DFT results

| Formula | Space group | Case | experimental value | Method | Remark | Result |
|---|---|---|---|---|---|---|
| Al3Cu6Mo2Ta | Cmmm, no. 65 | - | - | DFT (r2SCAN) | - | formation energy per atom -0.07 eV atom⁻¹ |
| BeOsSn | I4mm | - | - | N12 | - | K0 181 GPa |
| sodium gallate | R-3m, no. 166 | at the lattice parameters of CuGaO2 | - | hybrid DFT (HSE06) | - | average nearest-neighbor distance 1.935 Å; average Na-site bond length (2 nearest neighbors) 1.926 Å |
| HfSn2S5Se | Cm | - | - | rVV10 | doubtful: the gap is so narrow that the bands may be inverted | directional harmonic mean hole mass ⟨1/mh*⟩⁻¹ 0.479 m_e |
| Ag2HgSSnTe3 | Cm, no. 8 | - | - | DFT (LDA) | - | volume 29.7 Å3/atom |
| C2Si2TiW3 | P3m1, no. 156 | - | - | PET-OMat-S (machine-learned potential) | - | formation energy per atom -0.21 eV atom⁻¹ |
| MgPSb3Si2Zn | P1, no. 1 | uniaxial strain ∥ [001]: +0.8% | - | DFT-PBEsol | without LO-TO splitting | top zone-centre optical mode 424 cm⁻¹ |
| Cu2ZnGeTe3Se | P1 | - | - | DFT (r2SCAN) | - | volume 25.8 Å3/atom |
| LiIrO2 | R-3m | - | - | hybrid DFT (HSE06) | - | second-order elastic constant C13 67.87 GPa; second-order elastic constant C33 159.2 GPa; second-order elastic constant C44 16.96 GPa; Poisson's ratio (Voigt–Reuss–Hill average) 0.375 |
| La2SrZn3 | P4/mmm, no. 123 | - | - | DFT (r2SCAN) | - | formation energy per atom -0.28 eV atom⁻¹ |
| AgGaO8Se2 | C2/m, no. 12 | - | - | DFT-PBEsol | doubtful | average ε∞ 3.941; n∞ (orientational average) 1.985 |
| RuSn2 | I4/mcm | +2% biaxial strain in the (110) plane, other dimensions held | - | DFT (r2SCAN) | - | average nearest-neighbor distance 2.817 Å; shortest Sn–neighbor distance in the first coordination shell 2.807 Å; first-shell Sn bond distance (max.) 3.626 Å |
| delta-Al3Ni2 | - | - | - | MACE-MPA-0 (machine-learned potential) | - | lowest q = 0 optical phonon frequency ν_opt (minus sign if imaginary) 181.1 cm⁻¹ |
| AlHg2NaS4 | I-42m, no. 121 | - | - | DFT-PBEsol | - | K0 50 GPa |
| L12 Rh3Ta | - | - | volume 14.38 Å³/atom (diffraction) | TM | - | volume 14.4 Å3/atom |
| Ge2LaZn2 | P-3m1, no. 164 | - | - | DFT (r2SCAN) | - | density of states within about 0.2 eV of the Fermi energy 0.464 states/eV per atom; Drude plasma energy ħω_p averaged over directions 4.878 eV; intraband plasma energy for polarisation parallel to the basal plane 4.793 eV; c-axis Drude plasma frequency 5.043 eV; orientation-averaged ρλ product 14.20 10⁻¹⁶ Ω m²; bulk resistivity × MFP, basal plane 14.76 10⁻¹⁶ Ω m² |
| AlCuIrNb | F-43m, no. 216 | - | - | HISS | - | K0 226 GPa |
| Ag2Al3Ta | P4mm, no. 99 | - | - | SCAN | - | density of states within about 0.2 eV of the Fermi energy 0.406 states/eV per atom |
| CoO12Sc6 | R-3, no. 148 | - | - | DFT (r2SCAN) | - | formation energy per atom -3.12 eV atom⁻¹ |
| chromium silicon telluride | R-3, no. 148 | uniaxial strain ∥ [1-100]: +0.8% | unstrained CrSiTe3 (hexagonal, R-3): density 5.621 g/cm³ (calculated from X-ray cell); unstrained CrSiTe3 (trigonal layered van der Waals, R-3): a = 6.761, c = 20.665 Å (300 K, hexagonal setting, synchrotron powder XRD) | r2SCAN+D3(BJ) | - | unit cell dimension a 6.835 Å; unit-cell parameter c 20.74 Å; D_calc 5.524 g/cm3; average nearest-neighbor distance 2.521 Å; shortest Si–neighbor distance in the first coordination shell 2.270 Å; first-shell Si bond distance (max.) 2.522 Å |
| Mo2Si3Ti | Amm2, no. 38 | +1.5% [010] uniaxial strain, lateral dimensions fixed | - | DFT-PBEsol | - | lowest q = 0 optical phonon frequency ν_opt (minus sign if imaginary) 98.60 cm⁻¹ |
| ClFeO6Rb | P312, no. 149 | - | - | LDA+U | doubtful | directional harmonic mean hole mass ⟨1/mh*⟩⁻¹ 2.046 m_e |
| Ta2Li | P21/m | - | - | DFT-PBEsol | - | Debye temperature from elastic constants 200.4 K |
| C38-type manganese aluminum germanide | - | (110) plane strained biaxially by -1% | unstrained MnAlGe (Cu2Sb type, P4/nmm): ordered moment 1.7 μB (for Mn, M(I) site) | DFT-PBEsol | - | density of states within about 0.2 eV of the Fermi energy 0.570 states/eV per atom; DOS spin polarization near EF -53.74 %; highest spin magnetic moment among all atomic sites 1.756 μB; elastic strain energy 2.880 meV atom⁻¹; average in-plane stress (tensile positive) -3.118 GPa |